DFT results

Mg₃Pd₂PtGa₃ (P6̄2m, #189)
functional: r²SCAN
density: 7.654 g/cc
nearest-neighbor distance averaged over all atoms: 2.658 Å
cell parameter a: 7.100 Å
c-axis length: 3.429 Å
average distance from the Pt site to its 9 nearest neighbors: 2.658 Å

Li₅CdCu₄ (Cmmm, #65)
functional: r²SCAN
lowest zone-centre optic mode frequency (negative when imaginary): 55.95 cm^-1

SnSi₅C₆ (P4̄m2, #115)
functional: GGA-PBEsol
remark: doubtful
εs: 11.1

cubic BaF2 (Fm-3m), +0.8% biaxial strain in the (110) plane
functional: GGA-PBEsol
lowest zone-centre optic mode frequency (negative when imaginary): 174.5 cm^-1
isotropic average of the lattice thermal conductivity tensor at 300 K: 5.537 W/m-K
average κL at 300 K (isotopically pure): 5.548 W/m-K
measured: unstrained BaF2 (Fm-3m): thermal conductivity = 0.109 W/(cm K) (single crystal, 305 K)

RuRh₄Ti₅ (P4/mmm, #123)
functional: GGA-PBEsol
formation energy per atom: -0.73 eV per atom

HfTiAl6 (P-6m2)
functional: GGA-PBEsol
density of states N(E) averaged over approximately EF ± 0.2 eV: 0.572 states/eV per atom
Hill shear modulus: 65.12 GPa
polycrystalline Young's modulus (Hill): 162.8 GPa
elastic stiffness constant C11: 202.7 GPa
elastic stiffness constant C12: 65.31 GPa
elastic stiffness constant C13: 69.74 GPa

Mg₃Ir₂RuIn₃ (P6̄2m, #189)
functional: r2SCAN+SOC
V/N: 17.5 Å^3/atom

Hf₃B₄ (Immm, #71)
functional: r2SCAN+D3(BJ)-ATM
formation energy per atom: -0.93 eV per atom

GaIn₂BAs₄ (P3m1, #156)
functional: GGA-PBEsol
formation energy per atom: 0.07 eV per atom

TaMoNiAl (F-43m)
functional: LDA
density of states N(E) averaged over approximately EF ± 0.2 eV: 0.519 states/eV per atom
Fermi velocity averaged over the Fermi surface: 2.645 10⁵ m/s

MgHgS₂ (R3̄m, #166)
functional: LDA
electron effective mass m*: 0.22 m₀

ZrIrAs (F-43m), on the lattice of TiIrAs
functional: HSE06
calculated bandgap energy: 2.29 eV

Ru₂Si (Fm3̄m, #225), pressure: 12 GPa
functional: GGA-PBEsol
lowest zone-centre optic mode frequency (negative when imaginary): 212.3 cm^-1

Ga₄PAs₃ (I4̄2m, #121)
functional: HSE06
calculated bandgap energy: 1.71 eV
measured: Ga4PAs3 (alloy, F-43m): band gap = 1.72 eV (film, photoluminescence)

Sr₂PdO₄ (Cmmm, #65)
functional: GGA-PBEsol
formation energy per atom: -1.87 eV per atom

F (Fmmm, #69), pressure: 3 GPa
functional: SevenNet-l3i5+D3(BJ) (machine-learned potential)
lowest zone-centre optic mode frequency (negative when imaginary): 179.4 cm^-1

NbAuAl (I4mm, #107)
functional: r2SCAN-L
V/N: 16.7 Å^3/atom

AsTe2 (C2/m), +3% shear strain between [001] and [010]
functional: r²SCAN
remark: without LO-TO splitting
ω_max(Γ): 204 cm^-1

Pb₂CdO₂I₂ (C2/m, #12)
functional: optPBE-vdW
electron effective mass m*: 0.50 m₀

Ca3AsBrCl2 (P4/mmm)
functional: GAM
elastic-constant Debye temperature TD: 306.9 K

Al2BAs3 (P3m1), at 1.5 GPa
functional: MN12-SX
calculated minimum direct band gap: 1.271 eV

Ag₂AuAsSe₄ (I4̄, #82)
functional: SevenNet-0 (machine-learned potential)
remark: without LO-TO splitting
ω_max(Γ): 198 cm^-1

NaAgCl2 (P-4m2)
functional: GGA-PBEsol
V/N: 27.1 Å^3/atom

rock-salt GaN (Fm3̄m, #225), -3% (111) biaxial strain
functional: PET-OMat-S+D3(BJ) (machine-learned potential)
remark: without LO-TO splitting
ω_max(Γ): 294 cm^-1
measured: unstrained GaN (F-43m): highest zone-centre phonon = 552 cm⁻¹

Ca₂Zn₃Se₃TeS (Cm, #8)
functional: r²SCAN
calculated bandgap energy: 1.66 eV

AlN (F-43m), +1% biaxial strain in the (001) plane
functional: GGA-PBEsol
strain energy Es: 1.691 meV/atom
mean biaxial stress (tension positive): 2.585 GPa

MgAs₄O₈ (P1̄, #2)
functional: r²SCAN
remark: doubtful: two programs disagree under PBEsol
c-axis length: 7.102 Å

Ti3C2 (P-3m1), on the lattice of Zr3C2
functional: r²SCAN
remark: doubtful: a control may not isolate what it is meant to, or may not be quite as described
density of states N(E) averaged over approximately EF ± 0.2 eV: 0.626 states/eV per atom
Drude plasma energy ħω_p averaged over directions: 2.785 eV
intraband plasma frequency ωp (E ∥ ab): 3.110 eV
bare c-axis plasma frequency ωp,c: 1.981 eV
ρ0λ averaged over transport directions: 19.68 10⁻¹⁶ Ω m²
basal-plane ρλ: 15.52 10⁻¹⁶ Ω m²

HfCo₂Cu (P4/mmm, #123)
functional: rVV10
V/N: 13.3 Å^3/atom

Cd3Hg3Se2Te4 (C222)
functional: r²SCAN
formation energy per atom: -0.41 eV per atom

SrPbSeO6 (P312), on the lattice of SrPbTeO6
functional: GGA-PBEsol
lowest zone-centre optic mode frequency (negative when imaginary): 93.12 cm^-1

W (Im-3m), +0.75% uniaxial strain along [110]
functional: HSE06
density of states N(E) averaged over approximately EF ± 0.2 eV: 0.300 states/eV per atom
Fermi velocity averaged over the Fermi surface: 9.923 10⁵ m/s